When trigonal MgZn2O3 [P3m1] (biaxially strained by +1.5% in the (0001) plane) is calculated with GGA-PBEsol, the calculated smallest direct gap is 1.195 eV. In experiments on MgZn2O3 (alloy, P63mc), the band gap is 3.99 eV (film, optical transmission).
When monoclinic PbH4 [C2/c] (under 8 GPa pressure) is calculated with r2SCAN+rVV10, the density of states within about 0.2 eV of the Fermi level is 0.055 states/eV per atom.
When tetragonal Ba3ZnN2O [P4/mmm] is calculated with vdW-DF2, the volume is 24 Å³ per atom.
We ran GGA-PBEsol on Pd2In3 [P-3m1] (-2.4% biaxial strain in the (0001) plane, other dimensions held) and found that its lowest optical phonon at the zone centre (negative if imaginary) is 99.79 cm⁻¹.